First-principles data

Task: estimate the DFT (r2SCAN) result for a neutral O vacancy in wolframite-type MgMoO4 (P2/c) (O-rich).
Answer: ΔE_f 4.76 eV

Task: estimate the DFT (PBEsol) result for SrPdGa3 intermetallic (Cmcm).
Answer: shear modulus 39 GPa and E-modulus 100 GPa

Q: What does DFT (r2SCAN) give for Mn2Al13 intermetallic (P-1)?
A: The E_f is -0.06 eV atom⁻¹.

Task: estimate the r²SCAN+rVV10 result for indium zirconium telluride (InZr2Te4) (P-3m1).
Answer: shear modulus 20 GPa and E-modulus 50 GPa

Task: estimate the hybrid DFT (HSE06) result for calcium aluminum fluoride (Ca2AlF7) (Pnma).
Answer: computed VBM–CBM gap 9.60 eV

Q: What does DFT (r2SCAN) give for ordered Ta0.125Nb0.875 (I4/mmm)?
A: The net spin moment is 0.00 μB/atom.

Task: estimate the hybrid DFT (HSE06) result for bismuth magnesium vanadium oxide (BiMg2VO6) (Pnma).
Answer: computed VBM–CBM gap 4.61 eV

Q: What does r²SCAN+rVV10 give for BaZnIn (C2/m)?
A: The E_f is -0.42 eV atom⁻¹.

Q: What does DFT (r2SCAN) give for CaSe3 (P-421m)?
A: The shear modulus is 19 GPa and the E-modulus is 49 GPa.

Task: estimate the DFT (r2SCAN) result for manganese aluminum germanide (Mn6AlGe) (Cmmm).
Answer: mean atomic volume 13.1 Å3/atom

Q: What does DFT (r2SCAN) give for a (0001) slab of Fe4CoGa2 intermetallic (R-3m) (remark: on (0001), nearest to Co)?
A: The r2SCAN E_act for NH3_ads dissociation is 1.42 eV, the r²SCAN barrier height E_b for dissociative chemisorption of gaseous NH3 is 0.51 eV, the energy of dissociatively adsorbed NH3 with adjacent fragments, using the r²SCAN functional is -0.07 eV and the r2SCAN saddle-point energy for NH3 dissociation is 0.515 eV.

Q: What does HSE06, as a correction to r²SCAN+rVV10 give for a (211) slab of lead yttrium oxide (Pb2Y2O7) (Fd-3m) (remark: a learned potential puts a cut that couldn't be used 0.29 J/m² lower)?
A: The ionization potential from the HSE06 hybrid functional is 6.40 eV and the depth of the HSE06 conduction band edge below the vacuum level at the most stable surface is 4.05 eV.

Q: What does vdW-DF3-opt2 give for FeB31N32 (Imm2)?
A: The mean atomic volume is 9.0 Å3/atom.

Q: What does DFT (PBEsol) give for Hf3Re intermetallic (Immm)?
A: The shear modulus is 77 GPa and the E-modulus is 195 GPa.

Task: estimate the DFT (r2SCAN) result for V2Mn3Al intermetallic (Cmmm).
Answer: net spin moment 0.67 μB/atom

Q: What does r²SCAN+rVV10 give for interstitial selenium in wurtzite MgTe?
A: The E_b of one added Se atom is -0.82 eV, the change in cell volume induced by one extra selenium atom is 20.3 Å^3 and the change in the cell's net magnetic moment due to a single selenium interstitial is 0.00 Bohr magnetons.

Q: What does DFT (r2SCAN) give for a neutral barium monovacancy in Ba2Sb2O5 (Pnma)?
A: The vacancy-induced Δμ_tot is 0.99 Bohr magnetons.

Task: estimate the r²SCAN+U result for Ho8Cr7O32S (I222) (remark: 4f moments left out).
Answer: net spin moment 0.17 μB/atom

Task: estimate the DFT (PBEsol) result for Hf3BN2 (Immm).
Answer: bulk elastic modulus 243 GPa

Task: estimate the DFT (r2SCAN) result for UCo2 intermetallic (Fd-3m).
Answer: mean atomic volume 13.6 Å3/atom
Experiment gives it a volume of 14.16 Å³/atom (diffraction).

Q: What does DFT (r2SCAN) give for Ca2HgZnSe4 (I-42m)?
A: The ρ is 4.53 g/cm3, the decomposition energy (negative if stable) is 210 meV atom⁻¹ and the crystal binding energy relative to isolated atoms is 3.26 eV atom⁻¹.

Q: What does r²SCAN+rVV10 give for V4MoMn intermetallic (P4/mmm)?
A: The elongation of the Wulff polyhedron is 1.02, the equilibrium morphology flatness is 1, the area-averaged γ of the equilibrium crystal shape (ECS) is 2.924 J m⁻² and the formation energy of a 5-nanometer particle is 0.196 eV atom⁻¹.

Q: What does r²SCAN+rVV10 give for indium gallium aluminum oxide (InGaAl2O6) (Cm)?
A: The net spin moment is 0.00 μB/atom.

Task: estimate the hybrid DFT (HSE06) result for lithium cadmium titanium oxide (Li2CdTiO4) (I-42m).
Answer: computed direct band gap 5.34 eV

Q: What does hybrid DFT (HSE06) give for potassium scandium sulfide (KScS2) (R-3m)?
A: The computed VBM–CBM gap is 2.79 eV.

Q: What does DFT (r2SCAN) give for monoclinic W3Gd2O12?
A: The E_f is -2.84 eV atom⁻¹.
Measurements on it find a formation enthalpy of -4607 kJ/mol (298 K).

Task: estimate the DFT (r2SCAN) result for the (111) surface of Al5Ge (Cmmm).
Answer: surface energy γ 0.86 J m⁻²

Q: What does DFT (r2SCAN) give for a (11-23) slab of Hf2ZrFe9 intermetallic (R-3m)?
A: The surface energy γ is 2.61 J m⁻².

Q: What does HSE06 with spin-orbit coupling where it matters, at 300 K give for ZnCu2SiTe2Se2 (C2)?
A: The HSE06 hole DOS mass is 0.51 m₀.

Task: estimate the DFT (r2SCAN) result for the (100) surface of Ti5GeSi2 (Cmcm) (slab: large).
Answer: ΔE_F* (r2SCAN) -3.157 eV

Task: estimate the RPBE result for the (103) surface of Pd13B2 (P-1).
Answer: work function Φ 4.89 eV

Task: estimate the DFT (r2SCAN) result for LaPdZn intermetallic (Pnma).
Answer: computed VBM–CBM gap 0.00 eV